Computed values

Calculations on MgMn6Sn6 [P6/mmm] with r2SCAN yield a density of states N(E) averaged over approximately EF ± 0.4 eV of 0.534 states/eV per atom, a spin polarization P close to the Fermi level of -13.66 % and a max. atomic spin moment ms of 2.972 μB. As measured, it has an ordered moment of 2.32 μB (powder, for Mn, 2 K, neutron diffraction).
With r2SCAN, we obtain for a neutral nickel vacancy in ZrPtNi4 [F-43m] (24-atom simulation cell) a density of states N(E) averaged over approximately EF ± 0.4 eV of 0.873 states/eV per atom, a spin polarization P close to the Fermi level of -36.47 %, a total spin moment per cell of 5.325 μB and a max. atomic spin moment ms of 0.478 μB.
Calculations on a germanium dopant on a silicon site (4-fold site) in Zr2NiSi2 [C2/m] (1 out of 12) with LDA yield a density of states N(E) averaged over approximately EF ± 0.4 eV of 0.554 states/eV per atom.
Calculations on a neutral platinum vacancy (site 1 of 5) in Pt9NiSi5 [I-4m2] (30-atom simulation cell) with r2SCAN yield a density of states N(E) averaged over approximately EF ± 0.4 eV of 0.322 states/eV per atom.
With PBEsol, we obtain for a neutral Pt vacancy (site 1 of 4) in Mn2Pt9Pd [P4/mmm] (48-atom cell) a density of states N(E) averaged over approximately EF ± 0.4 eV of 1.081 states/eV per atom, a spin polarization P close to the Fermi level of 19.97 % and a max. atomic spin moment ms of 3.748 μB.
Calculations on η-Fe5Si3 with PBEsol yield a density of states N(E) averaged over approximately EF ± 0.4 eV of 0.912 states/eV per atom, a spin polarization P close to the Fermi level of -31.26 % and a max. atomic spin moment ms of 1.699 μB. In experiments on it, the ordered moment is 1.55 μB (D8_8 (Mn5Si3 type), for Fe, 0 K, 6g site).
With HSE06, we obtain for a neutral barium vacancy in Ba2SrAg6 [P-31m] (27-atom simulation cell) a density of states N(E) averaged over approximately EF ± 0.4 eV of 0.322 states/eV per atom.
Calculations on a titanium dopant on a germanium site in Hf3Ge2 [P4/mbm] (1 out of 12) with PBEsol yield a density of states N(E) averaged over approximately EF ± 0.4 eV of 0.670 states/eV per atom.
With optPBE-vdW, we obtain for an indium dopant on a tungsten site (site 2 of 2) in TaNbW2Se8 [P3m1] (1 out of 8) (remark: doubtful: the cells may differ in a second way, such as a distortion that only some of them made, so their differences needn't come from the stated change) a density of states N(E) averaged over approximately EF ± 0.4 eV of 0.511 states/eV per atom.
Calculations on a neutral sulfur vacancy (site 3 of 4) in Hf2ZrTaS8 [P2/m] (24-atom simulation cell) with r²SCAN+D3(BJ) yield a density of states N(E) averaged over approximately EF ± 0.4 eV of 0.424 states/eV per atom.
Calculations on ScIrAu2 [P4/mmm] with LDA yield a density of states N(E) averaged over approximately EF ± 0.4 eV of 0.189 states/eV per atom.
With r2SCAN, we obtain for a molybdenum dopant on a gold site in purple plague (AuAl2) (6.25% Mo substitution) a density of states N(E) averaged over approximately EF ± 0.4 eV of 0.362 states/eV per atom.
With PBEsol, we obtain for In3Ga3P2Sb4 [Cm] a density of states N(E) averaged over approximately EF ± 0.4 eV of 0.124 states/eV per atom.
With HSE06, we obtain for PdNb2Te4Se2 [Cm] a density of states N(E) averaged over approximately EF ± 0.4 eV of 0.194 states/eV per atom.
Calculations on NbWAlC [P-3m1] with r2SCAN yield a density of states N(E) averaged over approximately EF ± 0.4 eV of 0.393 states/eV per atom.
With r2SCAN, we obtain for a manganese dopant on a titanium site (next to 4 Ir, 4 Rh and 4 Ti) in Ti3IrRh2 [P4/mmm] (1 out of 12) a density of states N(E) averaged over approximately EF ± 0.4 eV of 0.811 states/eV per atom, a spin polarization P close to the Fermi level of -9.90 % and a max. atomic spin moment ms of 4.033 μB.